orthorhombic C3HfTa2 (space group Immm) | PET-OMat-S (machine-learned potential) | atomic volume: 11.6 Å3/atom
aluminum (Al) | PBEsol | atomic volume: 16.0 Å3/atom; vs measured: volume = 16.60 Å³/atom (diffraction)
monoclinic SSe3W2 (space group C2/m) | PET-MAD-S 1.6+D3(BJ) (machine-learned potential) | atomic volume: 20.1 Å3/atom
tetragonal Cu2LiS4V (space group P-42m) | BLYP | atomic volume: 23.6 Å3/atom
dhcp cobalt | PBEsol | atomic volume: 10.3 Å3/atom; vs measured: Co (Fm-3m): volume = 11.13 Å³/atom (291 K, diffraction)
rhombohedral AlInTe3 (space group R-3) | PBEsol | atomic volume: 29.1 Å3/atom
orthorhombic CdHgTe3Zn (space group Imm2) | Stillinger-Weber (force field) | atomic volume: 31.9 Å3/atom
orthorhombic PdPt3Si4 (space group Pmc2_1) | PBEsol | atomic volume: 14.9 Å3/atom
tetragonal CrHfN3Ti (space group I4mm) | MACE-MPA-0 (machine-learned potential) | atomic volume: 10.2 Å3/atom
tetragonal Hg2Mg (space group I4/mmm) | PET-OMat-S (machine-learned potential) | atomic volume: 22.9 Å3/atom; vs measured: volume = 21.60 Å³/atom (diffraction)
triclinic Ga3N2P (space group P-1) | r2SCAN | atomic volume: 14.3 Å3/atom
L10 NiMn (space group P4/mmm) | PBE | atomic volume: 12.4 Å3/atom; vs measured: volume = 11.89 Å³/atom (diffraction)